First-principles data

1. Tl2CdSnSe4 (I-42m): AM05 lattice parameter a 8.075 Å, c 6.858 Å [experiment: a = 8.049, c = 6.857 Å (polycrystal, powder X-ray diffraction)]
2. ReCl3 (rhenium(III) chloride) (R-3m): r2SCAN0 lattice parameter a 10.228 Å, c 21.906 Å [experiment: a = 10.27, c = 20.37 Å]
3. NaSc(SeO3)2 (Pnma): r2SCAN+D3 lattice parameter a 12.656 Å, b-axis lattice constant 5.479 Å, c 8.097 Å [experiment: a = 12.807, b = 5.465, c = 8.141 Å (298 K, diffraction, on the paper's own axes)]
4. orpiment (As2S3) (P21/c): LAK lattice parameter a 4.655 Å, b-axis lattice constant 10.142 Å, c 12.303 Å, lattice angle β 111.97 degrees [experiment: a = 4.263, b = 9.606, c = 12.184 Å (monoclinic alpha (orpiment), 300 K, P21/c setting, synchrotron powder XRD, on the paper's own axes)]
5. demicheleite-(Cl) (bismuth sulfide chloride): LAK lattice parameter a 7.857 Å, b-axis lattice constant 4.082 Å, c 10.468 Å [experiment: a = 7.7, b = 4, c = 9.87 Å (diffraction, on the paper's own axes)]
6. GdSi (Pnma): PBE+D3 lattice parameter a 7.916 Å, b-axis lattice constant 3.816 Å, c 5.686 Å [experiment: a = 7.973, b = 3.858, c = 5.753 Å (diffraction, on the paper's own axes)]
7. NbSe3 (P21/m): revPBE+D3 lattice parameter a 9.745 Å, b-axis lattice constant 3.430 Å, c 15.143 Å, lattice angle β 107.37 degrees
8. rock-salt tantalum monocarbide: r2SCAN+D3 lattice parameter a 4.448 Å [experiment: a = 4.458 Å (face-centred cubic)]
9. BeSO4 (beryllium sulphate) (I-4): r2SCAN lattice parameter a 4.493 Å, c 6.909 Å [experiment: a = 4.493, c = 6.894 Å (tetragonal)]
10. CdP4 (cadmium tetraphosphide) (P21/c): RPBE lattice parameter a 5.405 Å, b-axis lattice constant 5.270 Å, c 7.793 Å, lattice angle β 99.46 degrees [experiment: a = 5.27, b = 5.19, c = 7.66 Å (X-ray diffraction, on the paper's own axes)]
11. CsCl-type LuPd (Pm-3m): HSEsol lattice parameter a 3.404 Å [experiment: a = 3.415 Å (CsCl type)]
12. In2BP3O12 (P63/m): vdW-DF3-opt2 lattice parameter a 8.185 Å, c 7.810 Å [experiment: a = 8.17, c = 7.737 Å (293 K, diffraction)]
13. TbPO4 (I41/amd): AM05 lattice parameter a 6.936 Å, c 6.019 Å [experiment: a = 6.941, c = 6.07 Å (zircon)]
14. theta-Fe4Al13 (C2/m): LAK lattice parameter a 15.590 Å, b-axis lattice constant 8.071 Å, c 12.442 Å, lattice angle β 107.88 degrees [experiment: a = 15.495, b = 8.084, c = 12.491 Å (monoclinic, powder XRD, on the paper's own axes)]
15. ilmenite FeTiO3 (R-3): BEEF-vdW lattice parameter a 5.101 Å, c 14.274 Å [experiment: a = 5.09, c = 14.07 Å (ilmenite)]
16. zinc-blende indium(III) arsenide: LAK lattice parameter a 6.217 Å [experiment: a = 6.058 Å (cubic)]
17. tetragonal Nb5Ge3: PBE0 lattice parameter a 10.146 Å, c 5.120 Å [experiment: a = 10.14, c = 5.15 Å (W5Si3 type)]
18. AlB2-type scandium diboride (P6/mmm): B3LYP lattice parameter a 3.143 Å, c 3.549 Å [experiment: a = 3.15, c = 3.52 Å (diffraction)]
19. MgCu2-type lanthanum dialuminide: r2SCAN+rVV10 lattice parameter a 8.111 Å [experiment: a = 8.149 Å (powder XRD)]
20. rhombohedral elemental bismuth (R-3m): r2SCAN+rVV10 lattice parameter a 4.520 Å, c 12.042 Å [experiment: a = 4.546, c = 11.86 Å (hex)]
21. hexagonal perovskite Ba5Ta4O15: HSE06 lattice parameter a 5.791 Å, c 11.860 Å [experiment: a = 5.79, c = 11.802 Å (powder XRD)]
22. orthorhombic praseodymium scandium oxide: AM05 lattice parameter a 5.783 Å, b-axis lattice constant 8.016 Å, c 5.583 Å [experiment: a = 5.78, b = 8.024, c = 5.607 Å (orthorhombic perovskite, Pnma setting, powder X-ray diffraction, on the paper's own axes)]
23. Cs3Bi2I6Cl3 (P-3m1): r2SCAN+rVV10 lattice parameter a 8.231 Å, c 9.941 Å [experiment: a = 8.244, c = 10.034 Å (trigonal layered <111> halide perovskite, 300 K, synchrotron powder XRD refinement)]
24. cubic scandium(III) oxide: AM05 lattice parameter a 9.798 Å [experiment: a = 9.86 Å]
25. ScPd (Pm-3m): PBE lattice parameter a 3.314 Å [experiment: a = 3.283 Å (experimental lattice constant quoted from earlier work)]
26. TiS3 (titanium trisulphide) (P21/m): PBE lattice parameter a 5.033 Å, b-axis lattice constant 3.418 Å, c 9.718 Å, lattice angle β 96.06 degrees [experiment: a = 4.968, b = 3.401, c = 8.81 Å (295 K, powder X-ray diffraction, on the paper's own axes)]
27. IrGe (Pnma): revTPSS lattice parameter a 5.594 Å, b-axis lattice constant 3.470 Å, c 6.290 Å [experiment: a = 5.605, b = 3.484, c = 6.296 Å (orthorhombic MnP-type, Pnma setting, single crystal X-ray diffraction, on the paper's own axes)]
28. V2GeC MAX phase: BLYP lattice parameter a 3.069 Å, c 12.239 Å [experiment: a = 3.003 Å (powder, X-ray diffraction)]
29. alpha-dibismuth trimolybdenum dodecaoxide: PBEsol lattice parameter a 7.693 Å, b-axis lattice constant 11.350 Å, c 11.885 Å, lattice angle β 114.56 degrees
30. Al2Mo3O12 (aluminium molybdate) (P21/c): r2SCAN+D3 (remark: D3 may have made this false) lattice parameter a 15.326 Å, b-axis lattice constant 8.956 Å, c 15.276 Å, lattice angle β 109.38 degrees
31. Pd2Al (Pnma): LDA lattice parameter a 5.340 Å, b-axis lattice constant 4.021 Å, c 7.692 Å
32. MnGa4 (Im-3m): AM05 lattice parameter a 5.515 Å [experiment: a = 5.596 Å (cubic PtHg4 type, 300 K, powder X-ray diffraction)]